- Rb₂NiCl₅ (100) (No. 107), 7.0 Å film: HSE largest spin moment on one atom 0.976 μB
- MnAu₂Ag (100) (No. 119), 8.0 Å film: HSEsol largest spin moment on one atom 4.660 μB
- Ti₃Pt₂Zn (No. 51): GGA-PBEsol (remark: doubtful) largest spin moment on one atom 0.000 μB, spin polarisation near the Fermi level -1.82 %
- SrLa₂RuO₆ (No. 148): r2SCAN+D3(BJ) largest spin moment on one atom 1.340 μB
- V₂MnBr₆ (No. 12), 2D sheet, 2 layers: HSE (remark: not the ground state) largest spin moment on one atom 4.665 μB
- HfZr₂Cr₂N₅ (100) (No. 12), 10.4 Å film: GGA-PBEsol (remark: doubtful: the result may have an error that comes from the set-up or the analysis) largest spin moment on one atom 2.225 μB
- Tl2RuCl2Br4 (C2/m), (110) surface, 11.3 Å film: HSE largest spin moment on one atom 1.515 μB
- Y2MnAsO8 (I-4m2), (100) surface, 3.5 Å film: HSE largest spin moment on one atom 1.633 μB
- LaMnSbO6 (P312), (11-20) surface, 10.2 Å film: HISS largest spin moment on one atom 2.787 μB
- Rb2MnI6 (Fm-3m), (111) surface, 6.4 Å film: r²SCAN largest spin moment on one atom 3.651 μB
- InGa2TeSe2 (P3m1), neutral Ga vacancy (next to 1 In and 3 Se), 48-atom cell: r2SCAN+D3(BJ) largest spin moment on one atom 0.084 μB
- CaGa₄O₇ (No. 15), Ru-on-Ga substitution (site 2 of 2), 1 in 16: GGA-PBEsol (remark: doubtful: differences from other cells or methods may come from unequal k-meshes, smearings or other settings) largest spin moment on one atom 0.562 μB
- double perovskite Sr₂CoTeO₆: r2SCAN+rVV10 largest spin moment on one atom 2.627 μB; vs observed: ordered moment = 2.25 μB (for Co, 4 K, neutron powder diffraction)
- K8Sc4In4PO15 (Cm): r²SCAN largest spin moment on one atom 0.494 μB
- Ag3CuF8 (R-3m): GGA-PBEsol largest spin moment on one atom 0.659 μB
- Sc₁₂CuIn₃ (No. 123), Cd-on-In substitution (site 1 of 2), 1 in 6: GGA-PBEsol largest spin moment on one atom 0.342 μB